Calculated properties

Compound; Space group; Theory; Bulk modulus [GPa]; experiment
NaLa3RuO6; R-3c; DFT-PBEsol; 155; -
Ir2AlGe2; P3m1; r²SCAN+rVV10; 196; -
Ba3Th3Cu6Sb8; R3; r²SCAN+rVV10; 70; -
half-Heusler MgCuSb; F-43m; DFT-PBEsol; 75; -
La3AuIn2Se8; I-42d; DFT-r2SCAN; 46; -
V2CrMnSi; R3m; DFT-r2SCAN; 151; -
Tl2GaGe2Si2BO12; I41; DFT-r2SCAN; 57; -
Cr3Rh2O12; P21/c; r²SCAN+U; 41; -
ZnBeSe2; P-4m2; r²SCAN+rVV10; 74; -
GaS; Pnnm; DFT-r2SCAN; 40; GaS (P63/mmc): bulk modulus = 37 GPa
KDy2CuO4; P2/m; r²SCAN+U; 97; -
K2Cu3(SeO3)4; P-1; DFT-r2SCAN; 21; -
CoSbSe; P213; DFT-r2SCAN; 110; -
Zr3W2N8; Cmce; DFT-r2SCAN; 172; -
Sc3AlB8; P6/mmm; DFT-r2SCAN; 199; -
Tm2B5C; Pmc21; DFT-PBEsol; 179; -
AlNbO3; P-1; DFT-r2SCAN; 176; -
AgHg2GaTe4; Pmn21; r²SCAN+rVV10; 45; -
MoGeSi; P4/nmm; DFT-r2SCAN; 185; -
C16H20B2N2; P21/c; r²SCAN+D4; 14; -
K2NiO2; Immm; r²SCAN+U; 70; -
zirconium pyrovanadate; R-3; DFT-r2SCAN; 16; ZrV2O7 (Pa-3): bulk modulus = 17 GPa (high-pressure synchrotron X-ray powder diffraction)
K2SiS4; P-1; DFT-r2SCAN; 19; -
stannite Cu2ZnSiTe4; I-42m; DFT-r2SCAN; 57; -